formula; symmetry; system; measured; theory; remark; result
CaMn2As2; P-3m1; P substituting for As, 1 in 12; -; r2SCAN meta-GGA; -; "theoretical max. energy gap near E_F 0.343 eV; theoretical energy separation between the highest filled and lowest empty states 0.343 eV"
CsCuBi2S4; No. 63; substitutional chlorine on the sulfur site (next to 2 Cu), 6.25% Cl-doped; -; HSE06 hybrid DFT; -; "theoretical max. energy gap near E_F 1.375 eV; theoretical energy separation between the highest filled and lowest empty states 0.000 eV"
σ-Ni2P2O7; P21/c; neutral Ni vacancy, 44-atom cell; -; HSE06 hybrid DFT; "not the ground state; doubtful"; theoretical max. energy gap near E_F 1.516 eV
TiGaF5; No. 15; neutral gallium monovacancy, cell size N_atoms = 28; -; HSE06 hybrid DFT; -; "theoretical max. energy gap near E_F 2.992 eV; theoretical energy separation between the highest filled and lowest empty states 1.962 eV; net spin magnetization integrated over the cell 1 μB; maximum site-projected spin moment 0.231 μB"
zinc blende CdSe; -; substitutional tin on the selenium site, 1-in-16 replacement; undoped CdSe (zincblende, F-43m): band gap = 1.7 eV (300 K); HSE12s; -; "theoretical max. energy gap near E_F 0.513 eV; theoretical energy separation between the highest filled and lowest empty states 0.000 eV; net spin magnetization integrated over the cell 2 μB; maximum site-projected spin moment 0.524 μB"
monoclinic WO3; No. 14; -; band gap = 2.8 eV (monoclinic); DFT (PBEsol); -; "theoretical max. energy gap near E_F 1.454 eV; theoretical energy separation between the highest filled and lowest empty states 1.454 eV"
Ba4HfO6; R-3c; Ta substituting for Hf, 1 in 4; -; revPBE0; doubtful: the cell isn't fully relaxed; "theoretical max. energy gap near E_F 4.110 eV; theoretical energy separation between the highest filled and lowest empty states 0.792 eV; net spin magnetization integrated over the cell 1 μB; maximum site-projected spin moment 0.215 μB"
Cd2Zn5Te7; R3m; -; -; r2SCAN meta-GGA; -; "theoretical max. energy gap near E_F 1.369 eV; theoretical energy separation between the highest filled and lowest empty states 1.369 eV"
antiperovskite Ca3SnO; No. 221; substitutional tellurium on the tin site, 1-in-7 replacement; -; HSE06 hybrid DFT; -; "theoretical max. energy gap near E_F 0.447 eV; theoretical energy separation between the highest filled and lowest empty states 0.000 eV"
chalcopyrite CdSiP2; -; substitutional palladium on the cadmium site, 1-in-10 replacement; undoped CdSiP2 (chalcopyrite, I-42d): band gap = 2.2 eV (298 K); optB88-vdW; doubtful; theoretical max. energy gap near E_F 0.722 eV
GaAl3P4; No. 25; substitutional zinc on the aluminum site (site 1 of 2), 1-in-12 replacement; -; DFT (PBEsol); -; "theoretical max. energy gap near E_F 1.417 eV; theoretical energy separation between the highest filled and lowest empty states 0.000 eV"
K2AsHF6; No. 1; neutral fluorine monovacancy (site 2 of 6), cell size N_atoms = 30; -; HSE06 hybrid DFT; -; "theoretical max. energy gap near E_F 2.803 eV; theoretical energy separation between the highest filled and lowest empty states 2.803 eV; net spin magnetization integrated over the cell 1 μB; maximum site-projected spin moment 0.203 μB"
K4MnBr6; No. 167; neutral potassium monovacancy (8-fold site), cell size N_atoms = 44; -; DD-r2SCANH; -; "theoretical max. energy gap near E_F 5.078 eV; net spin magnetization integrated over the cell 19 μB; maximum site-projected spin moment 4.673 μB"
SO3; No. 14; substitutional antimony on the sulfur site, 1-in-8 replacement; -; HSE06+D3(BJ); doubtful; theoretical max. energy gap near E_F 2.195 eV
triclinic BiTaO4; -; substitutional zirconium on the tantalum site (site 2 of 2), 1-in-4 replacement; undoped BiTaO4 (P-1): band gap = 3.06 eV (powder, UV-vis diffuse reflectance); r2SCAN meta-GGA; -; "theoretical max. energy gap near E_F 2.821 eV; theoretical energy separation between the highest filled and lowest empty states 0.182 eV"
ilmenite-type MgGeO3; -; substitutional niobium on the germanium site, 1-in-8 replacement; undoped MgGeO3 (Pbca): optical gap = 5.68 eV (polycrystal, 295 K, diffuse reflectance); TASK; -; "theoretical max. energy gap near E_F 4.218 eV; theoretical energy separation between the highest filled and lowest empty states 0.964 eV"
HfAsO4F; No. 12; neutral arsenic monovacancy, cell size N_atoms = 28; -; HSE06 hybrid DFT; -; "theoretical max. energy gap near E_F 3.079 eV; theoretical energy separation between the highest filled and lowest empty states 3.079 eV; net spin magnetization integrated over the cell 1 μB; maximum site-projected spin moment 0.845 μB"
Cu2ZnSnS4; No. 121; substitutional hafnium on the copper site, 1-in-10 replacement; -; HSE06 hybrid DFT; doubtful; theoretical max. energy gap near E_F 0.792 eV
ringwoodite (Mg2SiO4); -; -; Mg2SiO4 (forsterite, Pnma): band gap = 8.4 eV (single crystal); r2SCAN+D3(BJ)-ATM; -; "theoretical max. energy gap near E_F 6.036 eV; theoretical energy separation between the highest filled and lowest empty states 6.036 eV"
BaIn2Te4; No. 97; neutral tellurium monovacancy, cell size N_atoms = 28; -; DSH; -; "theoretical max. energy gap near E_F 1.759 eV; theoretical energy separation between the highest filled and lowest empty states 1.759 eV"
Ge8S3Se3Te2; No. 8; substitutional lead on the germanium site (site 2 of 6), 1-in-16 replacement; -; HSE06 hybrid DFT; -; "theoretical max. energy gap near E_F 1.226 eV; theoretical energy separation between the highest filled and lowest empty states 1.226 eV"
BeZnI4; No. 23; substitutional indium on the zinc site, 1-in-8 replacement; -; HSE06+D3; -; "theoretical max. energy gap near E_F 1.826 eV; theoretical energy separation between the highest filled and lowest empty states 0.925 eV; net spin magnetization integrated over the cell 1 μB; maximum site-projected spin moment 0.314 μB"
cinnabar-type HgSe; P3221; -; HgSe (F-43m): band gap = 0.0 eV (zero-gap material); HSE06+D3(BJ); -; "theoretical max. energy gap near E_F 1.544 eV; theoretical energy separation between the highest filled and lowest empty states 1.544 eV"
Sr2GeO4; No. 14; substitutional iron on the germanium site, 1-in-4 replacement; -; DD-r2SCANH; doubtful; theoretical max. energy gap near E_F 3.200 eV
MgZn6Se7; No. 160; -; -; HSE06 hybrid DFT; -; "theoretical max. energy gap near E_F 2.490 eV; theoretical energy separation between the highest filled and lowest empty states 2.490 eV"
AgZnGaS3; No. 8; -; -; HSE06 hybrid DFT; -; "theoretical max. energy gap near E_F 1.960 eV; theoretical energy separation between the highest filled and lowest empty states 1.960 eV"
rock salt CaO; -; substitutional scandium on the calcium site, 6.25% Sc-doped; undoped CaO (rocksalt, Fm-3m): band gap = 6.9 eV; DFT (PBEsol); doubtful: the moment doesn't fit the electron count, so bands are partly filled on this k-mesh; "theoretical max. energy gap near E_F 3.393 eV; theoretical energy separation between the highest filled and lowest empty states 0.000 eV"
Mg3Zn4Se7; R3m; neutral Se vacancy (site 4 of 7), 42-atom cell; -; HSE06 hybrid DFT; -; "theoretical max. energy gap near E_F 2.286 eV; theoretical energy separation between the highest filled and lowest empty states 2.286 eV"
B4N3P; No. 38; -; -; r2SCAN meta-GGA; -; "theoretical max. energy gap near E_F 0.740 eV; theoretical energy separation between the highest filled and lowest empty states 0.740 eV"
SiO2; No. 19; substitutional beryllium on the silicon site (site 2 of 2), 12.5% Be-doped; undoped SiO2 (phase not stated): band gap = 9.0 eV (300 K); DD-r2SCANH; -; "theoretical max. energy gap near E_F 4.444 eV; theoretical energy separation between the highest filled and lowest empty states 3.790 eV; net spin magnetization integrated over the cell 2 μB; maximum site-projected spin moment 0.676 μB"
GaAl5Sb6; No. 25; neutral aluminum-on-gallium antisite defect, cell size N_atoms = 48; -; HLE16; -; "theoretical max. energy gap near E_F 1.173 eV; theoretical energy separation between the highest filled and lowest empty states 1.173 eV"
Li2UMo2O10; No. 2; substitutional fluorine on the oxygen site (site 4 of 5), 5% F-doped; -; r2SCAN50; doubtful; theoretical max. energy gap near E_F 4.628 eV